Simulation summary

HSE06 with spin-orbit coupling predicts that vacancy-ordered double perovskite cesium hexaiodotellurate(IV) (r2SCAN+rVV10 optimized structure) has a calculated minimum vertical gap between the valence and conduction bands of 1.84 eV.
r²SCAN predicts that chromic sulphate [R-3] (remark: in its own antiferromagnetic order) has a total magnetic moment per atom of 0.0 μ_B/atom.
Measurements on CsLu7Se11 (Cmce) find a = 15.849, b = 13.858, c = 19.509 Å (293 K, diffraction, on the paper's own axes). r2SCAN0 gives CsLu7Se11 [Cmce] a length of lattice vector a of 15.994 Å, a cell parameter along the b axis of 13.911 Å and a c lattice constant of 19.586 Å.
BLYP predicts that BiMg2VO6 [Pnma] has an E_form of -2.4 eV/atom.